According to DFT (PBEsol), Zr3C2 in R-3m has a cell volume per atom of 15.3 Å³ per atom.
According to DFT (r2SCAN), CeFe2Si2 in I4/mmm has a cell volume per atom of 16.4 Å³ per atom.
According to DFT (r2SCAN), Mg8InSb7F40 in P1 has a cell volume per atom of 13.5 Å³ per atom.
At the r2SCAN+rVV10 level, Nd4As3S in I4/mmm shows a cell volume per atom of 26.3 Å³ per atom.
According to HSEsol, Zn8Ge8Sb15As in C2 has a cell volume per atom of 27.3 Å³ per atom.
According to r2SCAN+rVV10, Li5Sn2Bi in P-3m1 has a cell volume per atom of 20.9 Å³ per atom.
At the r2SCAN+U level, Cs2Mo3O10 in C2/c shows a cell volume per atom of 19.6 Å³ per atom.
As measured, Ba2YBiO6 (Fm-3m) has a volume of 15.73 Å³/atom (diffraction). At the DFT (r2SCAN) level, Ba2YBiO6 in C2/m shows a cell volume per atom of 15.9 Å³ per atom.
According to DFT (r2SCAN), GdNiAl4 in Cmcm has a cell volume per atom of 17.2 Å³ per atom.
At the r2SCAN+D4 level, Pt3TiC32S16F48 in P-1 shows a cell volume per atom of 14.4 Å³ per atom.
At the DFT (r2SCAN) level, YCu2Sb2 in P4/nmm shows a cell volume per atom of 21.0 Å³ per atom.
At the DFT (r2SCAN) level, Lu3Tl in P6_3/mmc shows a cell volume per atom of 26.4 Å³ per atom.
At the DFT (r2SCAN) level, Hf5ZrN6 in C2/m shows a cell volume per atom of 11.7 Å³ per atom.
At the DFT (r2SCAN) level, HfZr4N in C2/c shows a cell volume per atom of 19.9 Å³ per atom.
At the DFT (r2SCAN) level, Hf2Ta3Si4 in Pnma shows a cell volume per atom of 16.2 Å³ per atom.
According to DFT (r2SCAN), Zr6NiGa2 in P-62m has a cell volume per atom of 19.9 Å³ per atom.
At the r2SCAN+U level, ZrMoO4 in I4_1/amd shows a cell volume per atom of 10.5 Å³ per atom.
In experiments on Cu3SbS4 (I-42m), the volume is 19.55 Å³/atom (diffraction). At the r2SCAN+rVV10 level, famatinite Cu3SbS4 shows a cell volume per atom of 19.1 Å³ per atom.
At the DFT (r2SCAN) level, BiAl2Se4 in P4/nnc shows a cell volume per atom of 28.0 Å³ per atom.
At the DFT (r2SCAN) level, SrGaAlSe4 in P4/nbm shows a cell volume per atom of 27.1 Å³ per atom.
According to DFT (r2SCAN), Ta3C in Cmmm has a cell volume per atom of 15.2 Å³ per atom.
At the r2SCAN+rVV10 level, Li2MgSiSe4 in Pmn21 shows a cell volume per atom of 23.3 Å³ per atom.
Experiment gives Ba3Cr2O8 (R-3m) a volume of 15.74 Å³/atom (diffraction). At the r2SCAN+rVV10 level, Ba3Cr2O8 in R-3m shows a cell volume per atom of 15.4 Å³ per atom.
At the DFT (r2SCAN) level, BaMoN2 in P4/nmm (no spin) shows a cell volume per atom of 16.4 Å³ per atom.